Computed values

At the r2SCAN meta-GGA level, a zinc-blende Si0.5Ge0.5(1 1 0) slab in F-43m (4.0-Å-thick slab passivated with hydrogen) shows an EA of 2.77 eV.
At the r2SCAN meta-GGA level, the (11-20) surface of AlBN2 in P3m1 (7.1 Å film) shows an EA of 2.26 eV.
According to HSE06 hybrid DFT, a (11-20) film of CaAl2Si2 (~8 Å thick, outermost Ca replaced by Sr) has an EA of 2.94 eV.
According to DFT (PBEsol), the (11-20) surface of Sc2InAlN4 in R-3m (4.7 Å film) has an EA of 3.46 eV.
According to DFT-LDA, the (1 1 1) surface of vacancy-ordered double perovskite rubidium hexachlorotitanate(IV) in Fm-3m (t_film = 22.8 Å) has an EA of 4.75 eV.
At the rVV10 level, a sheet of MoPtS3Se in Pm (2L) (remark: doubtful) shows an EA of 5.52 eV.
According to r2SCAN meta-GGA, a sheet of ordered SnS0.5Se1.5 in P21/m (3L) (remark: doubtful) has an EA of 5.32 eV.
According to DFT-LDA, a rutile stannic oxide(1 0 0) slab in P42/mnm (t_film = 7.2 Å) has an EA of 6.59 eV. In experiments on SnO2 (P42/mnm), the electron affinity is 4.8 eV.
According to r2SCAN meta-GGA, a scheelite-type silver(I) perrhenate(0 0 1) slab (t_film = 5.7 Å) has an EA of 5.08 eV.
According to HSE06@PBE, an ordered Ge0.5Si0.5O2(0 1 0) slab in Pmn21 (t_film = 8.7 Å) has an EA of 4.70 eV.
At the r2SCAN meta-GGA level, a rock-salt sodium bromide(1 1 0) slab in Fm-3m (t_film = 6.3 Å) shows an EA of 1.86 eV. As measured, NaBr (Fm-3m) has an electron affinity of 0.4 eV (experimental parameter quoted from the review by Poole et al.).
At the DFT (PBE) level, the (11-20) surface of CaFCl in P63/mmc (5.9 Å film) shows an EA of 1.88 eV.